First-principles data

* Ga$_{3}$Te$_{2}$Se, two-dimensional structure, biaxial strain ε$_{∥}$ = +3%: PBE0@PBE calculated lowest direct band-gap energy E$_{dir}$ 2.476 eV
* RbAlO2 (Fd-3m): PBE calculated lowest direct band-gap energy E$_{dir}$ 3.520 eV
* GaAlO$_{3}$ (R$\bar{3}$c): PBE calculated lowest direct band-gap energy E$_{dir}$ 2.875 eV [experiment: GaAlO3 (alloy, R-3c): band gap 6.45 eV (film, XPS energy-loss onset)]
* Sn$_{3}$PtS$_{8}$, two-dimensional structure: PBE calculated lowest direct band-gap energy E$_{dir}$ 1.664 eV
* ScGeBi$_{3}$Se$_{7}$ (P3m1), [0001], [11$\bar{2}$0] shear strain component = +5.4%: GW (G₀W₀@PBE) calculated lowest direct band-gap energy E$_{dir}$ 0.923 eV
* K$_{4}$CdAsP (R3m): HSE06@PBE calculated lowest direct band-gap energy E$_{dir}$ 1.402 eV
* BST50 (BaSrTi$_{2}$O$_{6}$) (Amm2), under uniaxial strain of -4.5% in the [001] direction: PBEsol calculated lowest direct band-gap energy E$_{dir}$ 1.740 eV [experiment: BaSrTi2O6 (alloy, Pm-3m): smallest direct gap 3.96 eV (film, optical transmittance)]
* mercury dihydride (HgH$_{2}$) (P4$_{2}$/mnm): HSEsol calculated lowest direct band-gap energy E$_{dir}$ 3.234 eV
* Si$_{3}$GeO$_{8}$ (R$\bar{3}$), ε$_{biax}$ = +3% in the (0001) plane, all other strains zero: HSE06@PBE calculated lowest direct band-gap energy E$_{dir}$ 3.536 eV
* tin monoxide (SnO) (Cmc2$_{1}$): HSE06@PBE calculated lowest direct band-gap energy E$_{dir}$ 2.282 eV [experiment: SnO (P4/nmm): smallest direct gap 2.27 eV]
* GST124 (GeSb$_{2}$Te$_{4}$), two-dimensional structure: HSE06@PBE calculated lowest direct band-gap energy E$_{dir}$ 0.872 eV
* PbZnSe$_{2}$ (P3m1), cell parameters taken from PbCdSe$_{2}$: GLLB-SC calculated lowest direct band-gap energy E$_{dir}$ 2.289 eV
* Sn$_{3}$GeO$_{8}$ (C2/m), under uniaxial strain of -3% in the [100] direction: PBE calculated lowest direct band-gap energy E$_{dir}$ 0.747 eV
* Hg₆MgSSeTe₆Zn (R3m), +0.75% biaxial strain in the (0001) plane: PBEsol (remark: doubtful: the gap is so narrow that the bands may be crossed or inverted) calculated lowest direct band-gap energy E$_{dir}$ 0.038 eV
* Y$_{2}$TaNbO$_{8}$ (C2), under uniaxial strain of +0.75% in the [001] direction: r2SCAN calculated lowest direct band-gap energy E$_{dir}$ 4.397 eV
* bismuth disulfide (BiS$_{2}$) (C2/m), (001) plane strained biaxially by +2%: GLLB-SC calculated lowest direct band-gap energy E$_{dir}$ 2.204 eV
* KZn₂BO₃Cl₂ (R32), -0.8% biaxial strain in the (0001) plane: r2SCAN calculated lowest direct band-gap energy E$_{dir}$ 4.750 eV
* MgZnPI (P3m1), at a pressure of 8 GPa: GW (G₀W₀@PBE) calculated lowest direct band-gap energy E$_{dir}$ 2.200 eV
* spinel magnesium thioaluminate: revPBE calculated lowest direct band-gap energy E$_{dir}$ 2.663 eV [experiment: MgAl2S4 (Pnma): optical gap 4.33 eV (at 13 K, by optical absorption, on a single crystal)]
* Ge$_{7}$Si (C2/m), (001) plane strained biaxially by -0.5%: HSE06@PBE calculated lowest direct band-gap energy E$_{dir}$ 0.706 eV
* GeSiAs2Cl2 (C2), +1.5% biaxial strain in the (001) plane: GLLB-SC calculated lowest direct band-gap energy E$_{dir}$ 1.951 eV
* Cs$_{2}$Al$_{2}$SO$_{3}$ (R$\bar{3}$m): HSE06 calculated lowest direct band-gap energy E$_{dir}$ 4.819 eV
* WMo$_{3}$SSe$_{7}$, two-dimensional structure, biaxial strain ε$_{∥}$ = -1%: GFN1-xTB (tight binding) calculated lowest direct band-gap energy E$_{dir}$ 1.595 eV
* InGaN$_{2}$ (P$\bar{4}$m2): PBE0@PBE calculated lowest direct band-gap energy E$_{dir}$ 1.965 eV [experiment: In0.5Ga0.5N (alloy, wurtzite, P63mc): band gap 1.75 eV (film, 295 K, optical absorption)]
* zinc oxide (ZnO), (0001) plane strained biaxially by -2.4%: HSE06@PBE calculated lowest direct band-gap energy E$_{dir}$ 2.560 eV [experiment: unstrained ZnO (P63mc): band gap 3.25 eV (direct)]
* In3GaN4 (Pc): HSE03 calculated lowest direct band-gap energy E$_{dir}$ 0.886 eV
* Ge2SbScTe5 (P3m1): HSEsol calculated lowest direct band-gap energy E$_{dir}$ 0.672 eV
* GeSiO$_{4}$ (P2$_{1}$), under uniaxial strain of +0.8% in the [001] direction: PBE0@PBE calculated lowest direct band-gap energy E$_{dir}$ 6.886 eV
* Ge$_{8}$SSe$_{7}$ (Pm), under uniaxial strain of +2.4% in the [010] direction: HSE06@PBE calculated lowest direct band-gap energy E$_{dir}$ 1.260 eV
* MgCd2SeTe2 (Cm), -1.5% uniaxial strain along [010]: PBE (remark: doubtful: the cell isn't fully relaxed) calculated lowest direct band-gap energy E$_{dir}$ 0.770 eV
* Zr$_{4}$Pt$_{3}$NiGe$_{4}$ (R3m): optB88-vdW calculated lowest direct band-gap energy E$_{dir}$ 1.273 eV
* Ga$_{3}$AlP$_{4}$ (Cm): HSE06@PBE calculated lowest direct band-gap energy E$_{dir}$ 2.143 eV